Calculated properties

Q: What does PBE0@PBE give for CuPt-ordered Ga2PAs (-1% isotropic strain within the (0001) plane)?
A: The calculated band gap is 2.5 eV.
Measurements on unstrained GaP0.5As0.5 (alloy, F-43m) find a band gap of 2.05 eV.

Q: What does GFN1-xTB (tight binding) give for WMoS2Se2 (P-6m2) (at a pressure of 6 GPa)?
A: The calculated band gap is 0.9 eV.
When WMoS2Se2 (alloy, P63/mmc) is measured, the optical gap is 1.74 eV (nanostructure, UV-Vis absorbance).

Q: What does HSEsol give for GaIn2BN4 (Pm)?
A: The calculated band gap is 1.8 eV.

Q: What does rev-vdW-DF2 give for Sr2AlBiO6 (Fm-3m)?
A: The calculated band gap is 0.5 eV.

Q: What does HSE06@PBE give for GeSi11 (C2) (shear strain of +2.25% between the [100] and [010] directions)?
A: The calculated band gap is 1.0 eV.

Q: What does HSE06@PBE give for Hf2Sn2SeS7 (P1) (+1% isotropic strain within the (001) plane) (remark: doubtful: the step to a band edge, which was taken from another method's bands, may not hold here)?
A: The calculated band gap is 0.6 eV.

Task: estimate the PW91 result for Cd (R-3m).
Answer: calculated band gap 0.0 eV
Measurements on Cd (P63/mmc) find a band gap of 0 eV (a metal, no gap).

Task: estimate the LDA (VWN) result for PtPd3Ni2Si3 (Amm2) (uniaxially strained by +2% along [100]).
Answer: calculated band gap 0.0 eV

Q: What does WC give for CaCu5-type LaNi5 (P6/mmm) (at 8 GPa)?
A: The calculated band gap is 0.0 eV.
In the lab, LaNi5 (P6/mmm) at ambient pressure shows a band gap of 0 eV (a metal, no gap).

Task: estimate the HSE06@PBE result for Mg3HgS2Se2 (Pmm2).
Answer: calculated band gap 2.2 eV

Task: estimate the vdW-DF2 result for Mn2NiAg (P4/mmm).
Answer: calculated band gap 0.0 eV

Task: estimate the GFN1-xTB (tight binding) result for WSSe (Cm) (-1.6% isotropic strain within the (100) plane).
Answer: calculated band gap 1.5 eV
In the lab, WSSe (P3m1) shows an optical gap of 1.84 eV (film, 1 layer, photoluminescence band centre).

Task: estimate the DFT-PBEsol result for monoclinic InGaO3 (+3% isotropic strain within the (001) plane).
Answer: calculated band gap 1.2 eV
In the lab, unstrained InGaO3 (β-Ga2O3 type, C2/m) shows a band gap of 3.3 eV (approximate).

Q: What does DFT (LDA) give for MgSnN2 (P3m1) (in the MgGeN2 lattice)?
A: The calculated band gap is 0.4 eV.
Measurements on unstrained MgSnN2 (alloy, Fm-3m) find a band gap of 2.3 eV.

Task: estimate the DFT-PBE result for RbKCl2 (P4/mmm).
Answer: calculated band gap 4.9 eV

Task: estimate the DFT-r2SCAN result for Hf2VC3 (C2/m).
Answer: calculated band gap 0.0 eV

Q: What does PBE0@PBE give for SrBaHf2O6 (P4/mmm) (+1.6% biaxial strain in the (110) plane)?
A: The calculated band gap is 5.9 eV.

Task: estimate the DFT-r2SCAN result for ZrNbW2N4 (Pmm2) (-0.5% isotropic strain within the (001) plane).
Answer: calculated band gap 0.0 eV

Task: estimate the PBE+D3(BJ) result for TlGaSeTe (P-6m2) (uniaxially strained by -2.25% along [1-100]).
Answer: calculated band gap 0.0 eV

Task: estimate the PBEsol+D3(BJ) result for Hg3Zn3STe5 (P3m1).
Answer: calculated band gap 0.0 eV

Task: estimate the GLLB-SC result for Ge3Se2S4 (P-1).
Answer: calculated band gap 0.8 eV

Task: estimate the GW (G₀W₀@PBE) result for Pb2TiSnO6 (P4mm).
Answer: calculated band gap 2.4 eV

Q: What does DFT-PBE give for WSnS2Te2 (Imm2) ((100) biaxial strain, ε_∥ = +1%, ε_⊥ = 0)?
A: The calculated band gap is 0.0 eV.

Task: estimate the HSE06@PBE result for Pb3S2Se (P-3m1).
Answer: calculated band gap 0.6 eV

Q: What does DFT-PBE give for Pb2SSe (P3m1)?
A: The calculated band gap is 1.1 eV.
Experimentally, PbS0.5Se0.5 (alloy, Fm-3m) has a band gap of 0.33 eV (300 K).

Q: What does DFT-PBE give for BaHfS3 (P3m1)?
A: The calculated band gap is 1.5 eV.

Q: What does PBE+D3(BJ) give for MgZn2O3 (C2/m) (C2/m order with 44% unlike pairs)?
A: The calculated band gap is 1.8 eV.
Experimentally, MgZn2O3 (alloy, P63mc) has a band gap of 3.99 eV (film, optical transmission).

Q: What does HSE03 give for GaB3SbN3 (R3m)?
A: The calculated band gap is 3.8 eV.

Q: What does PBE+U give for Sr2TiRuO6 (I4/m) (+1% isotropic strain within the (100) plane)?
A: The calculated band gap is 0.0 eV.

Q: What does BLYP give for YF3 (Pm-3m)?
A: The calculated band gap is 7.3 eV.

Task: estimate the HSE06@PBE result for Ba3SrTa2O9 (P-3m1).
Answer: calculated band gap 5.2 eV

Task: estimate the DFT-r2SCAN result for elpasolite Cs2NaBiBr6.
Answer: calculated band gap 3.5 eV